{"formula": "Ti2SiN", "sg": "No. 194", "xc": "MVS", "average DOS within approximately ±0.4 eV of the Fermi level [states/eV per atom]": 0.399}
{"formula": "tetragonal zircon BiVO4", "sg": "I41/amd", "case": "Er substituting for Bi, 1 in 6", "xc": "r2SCAN meta-GGA", "remark": "doubtful: it includes the strain energy of another functional's geometry", "substitutional energy [eV]": -6.13}
{"formula": "rutile MgF2", "sg": "P42/mnm", "case": "(110) surface, 13.1 Å film", "xc": "r²SCAN+D4", "calculated band gap E_g [eV]": 6.97, "measured": "bulk MgF2 (P42/mnm): band gap = 12.2 eV"}
{"formula": "Ti2WAl", "sg": "P4/mmm", "case": "(110) surface, 11.4 Å film", "xc": "HSE06 hybrid DFT", "average DOS within approximately ±0.2 eV of the Fermi level [states/eV per atom]": 0.656}
{"formula": "MnCs2I6", "sg": "No. 225", "xc": "r2SCAN meta-GGA", "calculated band gap E_g [eV]": 0.00}
{"formula": "rock-salt SnSe (110)", "case": "t_film = 12.6 Å", "xc": "GGA-PBEsol", "electron affinity χ [eV]": 4.13, "measured": "SnSe (orthorhombic (GeS-type, Pnma)): electron affinity = 4.03 eV ((100) face, photoemission plus optical absorption)"}
{"formula": "NbW2TiO8", "sg": "No. 44", "xc": "GGA-PBEsol", "average volume per atom [Å^3/atom]": 11.1}
{"formula": "ZnSe (11-20)", "sg": "No. 160", "case": "t_film = 8.0 Å", "xc": "optB88-vdW", "valence band maximum below the vacuum level [eV]": 5.92, "measured": "ZnSe (phase not stated): ionisation energy = 6.82 eV (photothreshold)"}
{"formula": "Pt2Mo3N", "sg": "No. 213", "case": "In at the Mo position (In_Mo), 1 out of 12", "xc": "r2SCAN meta-GGA", "lattice parameter a [Å]": 6.898, "⟨d_NN⟩ (dopant site, 2-fold coordination) [Å]": 2.472, "lattice volume change on a per-atom basis [%]": 1.907}
{"formula": "Sn4Cu2Ni (001)", "sg": "No. 12", "case": "t_film = 15.4 Å", "xc": "HSE06 hybrid DFT", "calculated band gap E_g [eV]": 0.00}
{"formula": "ZnSc2O4", "sg": "No. 160", "case": "neutral Sc vacancy (V_Sc) (6-fold site), vs. pure elements, 28 atoms/cell", "xc": "GGA-PBEsol", "formation energy E_f [eV]": 13.00}
{"formula": "Co2Al", "sg": "Cmmm", "xc": "OFR2", "average DOS within approximately ±0.2 eV of the Fermi level [states/eV per atom]": 0.670, "near-E_F spin polarization [%]": -23.90, "largest atomic spin magnetic moment [μB]": 1.900}
{"formula": "FeSc2Mg (110)", "sg": "No. 123", "case": "t_film = 8.8 Å", "xc": "MACE-MPA-0 (machine-learned potential)", "surface energy σ [J/m2]": 1.18}
{"formula": "TaZr7C4N4", "sg": "No. 6", "xc": "HSE06 hybrid DFT", "average DOS within approximately ±0.4 eV of the Fermi level [states/eV per atom]": 0.236}
{"formula": "La4Zn3Si5", "sg": "P-6m2", "xc": "MS0", "average DOS within approximately ±0.4 eV of the Fermi level [states/eV per atom]": 0.428}
{"formula": "VTl2F6", "sg": "No. 225", "case": "neutral F interstitial (F_i), cell size N_atoms = 36", "xc": "r2SCAN meta-GGA", "remark": "doubtful: the run may have ended in a false, metastable or unconverged electronic or spin state", "average DOS within approximately ±0.4 eV of the Fermi level [states/eV per atom]": 0.329}
{"formula": "InZnNO (100)", "sg": "No. 29", "case": "t_film = 5.9 Å", "xc": "SOGGA", "calculated band gap E_g [eV]": 0.59}
{"formula": "Ru2Cr (100)", "sg": "No. 12", "case": "t_film = 13.9 Å", "xc": "v2-sregTM", "average DOS within approximately ±0.2 eV of the Fermi level [states/eV per atom]": 1.112}
{"formula": "AlInTe3", "sg": "No. 160", "case": "atomically thin sheet, 1-layer-thick film", "xc": "HSE06+D3(BJ)", "average DOS within approximately ±0.2 eV of the Fermi level [states/eV per atom]": 0.160}
{"formula": "PbSO3", "sg": "P21/m", "case": "(010) surface, 8.0 Å film", "xc": "revTPSS", "remark": "doubtful: it includes the strain energy of another functional's geometry", "surface energy σ [J/m2]": 0.39}
{"formula": "corundum-type V2O3", "sg": "No. 167", "case": "P at the O position (P_O), 1 out of 24", "xc": "HSE12s", "net spin magnetic moment per cell [μB]": 31, "largest atomic spin magnetic moment [μB]": 1.693}
{"formula": "Ga3Mg", "sg": "No. 139", "xc": "HSE06 hybrid DFT", "average DOS within approximately ±0.4 eV of the Fermi level [states/eV per atom]": 0.316}
{"formula": "ZnK2Cs2Sb2", "sg": "No. 166", "case": "Ge at the Sb position (Ge_Sb), 1 out of 8", "xc": "GGA-PBEsol", "substitutional energy [eV]": 1.78}
{"formula": "Mg2CdZnO4", "sg": "P-4m2", "case": "neutral Zn-on-Cd antisite, 32-atom cell", "xc": "PBEsol+D3(BJ)", "calculated widest band gap in the vicinity of the Fermi level [eV]": 1.469, "calculated E_gap (HOMO-LUMO) [eV]": 1.469}
{"formula": "Ni2SiO4 spinel", "case": "N at the O position (N_O), 1 out of 16", "xc": "r²SCANh", "net spin magnetic moment per cell [μB]": 15, "largest atomic spin magnetic moment [μB]": 1.724}
{"formula": "Pt5Au", "sg": "P4/mmm", "case": "(110) surface, 5.9 Å film", "xc": "HSE06 hybrid DFT", "work function φ [eV]": 5.65}
{"formula": "Cu5Au6Ni (001)", "sg": "No. 71", "case": "t_film = 17.9 Å", "xc": "HSE03", "remark": "doubtful: it includes the strain energy of another functional's geometry", "surface energy σ [J/m2]": 1.12}
{"formula": "VWTa2S8", "sg": "No. 25", "case": "Te at the S position (Te_S) (next to 1 Ta and 2 V), 1 out of 16", "xc": "vdW-DF-cx", "average DOS within approximately ±0.4 eV of the Fermi level [states/eV per atom]": 0.497, "near-E_F spin polarization [%]": -5.71, "net spin magnetic moment per cell [μB]": 2.401, "largest atomic spin magnetic moment [μB]": 0.788}
{"formula": "TaSi2C3 (110)", "sg": "No. 36", "case": "t_film = 14.7 Å", "xc": "r2SCAN meta-GGA", "surface energy σ [J/m2]": 2.49}
{"formula": "Bi5HfLa3", "sg": "No. 193", "case": "Ta at the Hf position (Ta_Hf), 1 out of 4", "xc": "r2SCAN meta-GGA", "average DOS within approximately ±0.4 eV of the Fermi level [states/eV per atom]": 0.287}
{"formula": "TiFe3Al2", "sg": "P4/mmm", "case": "neutral Al vacancy, 24-atom cell", "xc": "PBEsol+DMFT", "highest long-lived on-site d-electron moment in the paramagnetic (PM) phase [μB]": 1.241, "maximum short-time (τ = 0) d-shell moment [μB]": 2.041}
{"formula": "Cu4SiGeSe6", "sg": "No. 8", "xc": "r2SCAN meta-GGA", "average volume per atom [Å^3/atom]": 21.1}